Calculated properties

formula	symmetry	observed	functional	result
YMn₄Al₈	#139	-	DFT (PBE)	theoretical band gap Eg 0.0 eV
BaYCuFeO₅	#99	-	r2SCAN+U	volume 13 A^3/atom
B₂O₃	#118	B2O3 (P3121): volume 9.05 Å³/atom (diffraction)	hybrid DFT (HSE06)	volume 13 A^3/atom
Na₂Cu₂TiS₄	#132	-	r2SCAN+rVV10	density 3.29 g/cm3; E_hull (compound itself excluded from the hull) 17 meV per atom; cohesive energy 4.18 eV atom⁻¹
SnCl₂	#148	SnCl2 (Pnma): formation enthalpy -336 kJ/mol	r2SCAN+rVV10	enthalpy of formation -1.2 eV atom⁻¹
FeCoP	#216	-	DFT (PBE)	density 6.31 g/cm3; E_hull (compound itself excluded from the hull) 302 meV per atom; cohesive energy 4.73 eV atom⁻¹; density of states at the Fermi level 0.62 per eV per atom
Rb₂CoO₃	#12	-	r2SCAN+rVV10	theoretical minimum direct band gap 1.31 eV
K₂NaSb	#194	-	r2SCAN+rVV10	volume 37 A^3/atom
LuHfNbO₆	#7	-	hybrid DFT (HSE06)	theoretical band gap Eg 5.0 eV
Al3O4F	P-1	-	hybrid DFT (HSE06)	theoretical band gap Eg 8.3 eV
K₂MgSiS₄	#5	-	DFT (r2SCAN)	density 1.98 g/cm3; E_hull (compound itself excluded from the hull) 36 meV per atom; cohesive energy 3.84 eV atom⁻¹
Ni₃Ga₃SnGe₂	#156	-	DFT (r2SCAN)	enthalpy of formation -0.2 eV atom⁻¹